Simulation summary

Formula & Space group & System & Theory & Remark & Result & experiment \\
\hline
MgSn₃C (magnesium tin carbide) & #221 & - & MS-PBEl & - & density of states within about 0.2 eV of the Fermi level 0.593 states/eV per atom & - \\
NdNi₄Sn₂ intermetallic & #140 & - & PBE & - & formation energy -0.41 eV per atom & - \\
AuBe5-type UNi₅ & - & +4.5% biaxial strain in the (111) plane, other dimensions held & r2SCAN & - & lowest optical phonon at the zone centre (negative if imaginary) 78.04 cm⁻¹ & - \\
CV₂ & #60 & -1% uniaxial strain along [100] & PBEsol & - & density of states within about 0.4 eV of the Fermi level 0.668 states/eV per atom; energy relative to the unstrained cell 1.313 meV/atom; uniaxial stress, positive in tension -3.392 GPa & - \\
Y2HgAl & P4/mmm & - & HSE06 & - & density of states within about 0.2 eV of the Fermi level 0.331 states/eV per atom; mean Fermi velocity 6.141 10⁵ m/s & - \\
RhRu7 & Fm-3m & - & RPA@PBEsol & doubtful: it includes the strain energy of another functional's geometry & formation energy 0.09 eV per atom & - \\
PbCoF4 & C2/m & - & LAK & doubtful & mean electron effective mass 2.31 electron masses & - \\
Ba3C & Cmme & - & HSE06 & - & formation energy 0.62 eV per atom & - \\
Fe2CrCSn & P4/mmm & - & PBEsol & - & net magnetic moment 0.57 μB per atom & - \\
C₁₆H₄F₆P₂O₂ & #2 & - & HSE06+D3(BJ) & - & bulk modulus 11 GPa & - \\
Hf₂SSeTe₂ & #25 & at 2 GPa & PBEsol & - & volume 26.2 Å³ per atom & - \\
SrPb₄Te₂Se₃ & #8 & - & PBEsol & doubtful & mean electron effective mass 0.22 electron masses & - \\
In₃GeBi & #11 & - & r2SCAN & - & volume 26.8 Å³ per atom & - \\
InSnTe (indium tin telluride) & #166 & - & SevenNet-l3i5+D3(BJ) (machine-learned potential) & - & bulk modulus 27 GPa & - \\
NbO2 & Fm-3m & - & PET-OMat-S (machine-learned potential) & - & elastic Debye temperature 712.8 K & NbO2 (low-temperature phase (distorted rutile), I41/a): Debye temperature 596 K (from elastic constants) \\
Zn₂HgP₆F₆ & #12 & - & LDA & - & calculated smallest direct gap 0.818 eV & - \\
Fe3Ge & Fm-3m & +1% biaxial strain in the (110) plane & r2SCAN & - & density of states within about 0.2 eV of the Fermi level 0.689 states/eV per atom; mean Fermi velocity 4.078 10⁵ m/s; spin polarisation near the Fermi level -42.72 %; largest spin moment on one atom 2.630 μB & unstrained Fe3Ge (Pm-3m): ordered moment 2.2 μB (for Fe, by magnetisation measurements) \\
HP1-silicon disulfide & - & +1.2% shear strain between [010] and [100] & HSE06+D3 & - & calculated smallest direct gap 4.529 eV; hole mass (harmonic mean over directions) 1.553 m_e; energy relative to the unstrained cell 0.060 meV/atom; shear stress 0.065 GPa & - \\
C6H10O3 & P32 & at 4 GPa & GW (G0W0@HSE06) & - & calculated smallest direct gap 8.294 eV & - \\
Fe9CoPt2 & C2/m & - & SevenNet-l3i5 (machine-learned potential) & - & shear modulus (Hill average) 36.48 GPa; Young's modulus (Hill average) 102.2 GPa; Poisson's ratio (Hill average) 0.402; longitudinal speed of sound in a polycrystal 4.625 km/s; transverse speed of sound in a polycrystal 1.876 km/s; elastic Debye temperature 271.0 K & - \\
MnRh₂Sb (manganese rhodium antimonide) & #139 & - & r2SCAN & - & elastic constant C12 130.0 GPa; elastic constant C13 153.9 GPa; elastic constant C33 264.4 GPa; elastic constant C44 84.73 GPa; largest spin moment on one atom 4.057 μB; orbital moment of the most magnetic element 0.021 μB & - \\
MnCo₄Ga₅ intermetallic & #123 & - & PBEsol & - & lattice constant a 2.799 Å; lattice constant c 14.96 Å; density 9.056 g/cm³; mean distance to the nearest neighbour 2.467 Å & - \\
Ta₃W₁₃ intermetallic & #38 & at 2.5 GPa & r2SCAN & - & volume 16.2 Å³ per atom & - \\
PtPdHgIn intermetallic & #47 & at 12 GPa & r2SCAN & - & lattice constant a 3.737 Å; lattice constant b 4.182 Å; lattice constant c 4.216 Å; density 15.55 g/cm³; mean distance to the nearest neighbour 2.804 Å; shortest distance from Pt to its first shell of neighbours 2.804 Å & - \\